DFT results

Compound, Space group, Theory, Volume [Å³ per atom], measured
tetragonal ordered Hg0.8Cd0.2Te0.2Se0.8, I-4m2, HSE, 30.5, -
cubic La6FeSn2, Fm-3m, r²SCAN, 30.9, -
monoclinic Al4(P2S6)3, C2, r2SCAN+rVV10, 20.4, -
cubic ReOs3, Pm-3m, r²SCAN, 14.2, -
TmCuO2, P3m1, r²SCAN, 12.9, -
orthorhombic ErCoRu, Imma, r²SCAN, 16.3, -
RaCu2O3, Cmmm, r2SCAN+U, 15.9, -
cubic NaCaP, F-43m, r2SCAN0, 25.7, -
monoclinic Hf2CoCuGe2, P21/m, r²SCAN, 15.4, -
orthorhombic Mn3Ga2Al, Cmmm, r²SCAN, 14.0, -
monoclinic Hg3TeS2, C2, r2SCAN+rVV10, 26.4, -
wurtz-stannite Li2CdSnS4, -, r²SCAN, 22.8, "volume = 22.48 Å³/atom (296 K, diffraction)"
rhombohedral GeAs2S4, R-3m, HSE06+D3, 19.1, -
monoclinic SrMo2O4(AsO4)2, P21/c, r2SCAN+rVV10, 13.7, -
trigonal Bi2Sn2S5, P-3m1, rev-vdW-DF2, 25.5, -
tetragonal La4Cu2F, I4/mmm, r²SCAN, 26.4, -
PbCuAsO4, P-1, r2SCAN+U, 15.4, -
ZnAl2O4 spinel, Fd-3m, r²SCAN, 9.4, volume = 9.44 Å³/atom (diffraction)
orthorhombic Fe2Co3Al, Cmmm, r²SCAN, 11.4, -
CoHf6N4, Cmcm, r2SCAN+rVV10, 13.2, -
monoclinic Ba5Pd2Au5, C2/m, r²SCAN, 30.2, -
La3InTe6, Cmc21, r²SCAN, 37.4, -
Ba2VN3, Cmce, r²SCAN, 18.5, -
Hf3C2O, Immm, r²SCAN, 12.3, -